Computed values

TiSi$_2$O$_6$ (C2, #5), -0.8% (001) biaxial strain
functional: PBEsol
calculated smallest direct gap: 4.384 eV

HfZr$_2$O$_6$ (I4/mmm, #139)
functional: PBEsol
calculated smallest direct gap: 3.498 eV

GeBi3SbS7 (P3m1)
functional: PBE0@PBE
calculated smallest direct gap: 1.535 eV

orthorhombic CaTiO$_3$, +1% [001] uniaxial strain
functional: r²SCAN0
calculated smallest direct gap: 4.915 eV
experiment: unstrained CaTiO3 (orthorhombic perovskite, Pnma): smallest direct gap = 3.5 eV (Gamma-Gamma, approximate)

SnSi$_5$ (C2/m, #12), +3% (100) biaxial strain
functional: HSE06@PBE
calculated smallest direct gap: 0.948 eV

ordered Ta$_{0.5}$Nb$_{0.5}$N (Imm2, #44), -1.5% (001) biaxial strain
functional: HSE06@PBE
calculated smallest direct gap: 1.383 eV

Hf$_2$ZrSe$_6$ (P$\bar{3}$m1, #164), +2.4% (0001) biaxial strain
functional: LDA
calculated smallest direct gap: 0.781 eV

W2Se3Te, sheet, +3% uniaxial strain in its plane, at right angles to a shortest lattice vector, other dimensions held
functional: HSE06@PBE
calculated smallest direct gap: 1.899 eV

ordered Ga$_{0.5}$Al$_{1.5}$O$_3$ (R3, #146), +1.6% (0001) biaxial strain
functional: HSE06@PBE
calculated smallest direct gap: 5.903 eV
experiment: Ga0.5Al1.5O3 (alloy, R-3c): band gap = 7.88 eV (film, XPS energy-loss onset)

Mg$_2$CdZnO$_4$ (C2/m, #12), -2% (100) biaxial strain
functional: LDA
calculated smallest direct gap: 1.445 eV

Ga4AlAs5 (Cm), -1% uniaxial strain along [010]
functional: PW91
calculated smallest direct gap: 0.449 eV
experiment: Al0.2Ga0.8As (alloy, F-43m): band gap = 1.76 eV (film, low temperature, -400 mV bias, photocurrent onset)

Mg$_2$GeSiN$_4$ (P2$_1$, #4), biaxially strained by +1% in the (010) plane, cell otherwise fixed
functional: PBE+D3
calculated smallest direct gap: 3.483 eV

Na$_2$MgSe$_2$ (Ibam, #72), +2.4% [001] uniaxial strain
functional: PBEsol+D3(BJ)
calculated smallest direct gap: 2.239 eV

NaLaS2 (R-3m)
functional: LDA (VWN)
calculated smallest direct gap: 2.826 eV

HfTi2SiO8 (Pmm2)
functional: PW91
calculated smallest direct gap: 2.065 eV

LiSbTe$_2$ (P$\bar{3}$m1, #164), -3% [0001] uniaxial strain
functional: vdW-DF-cx
calculated smallest direct gap: 0.612 eV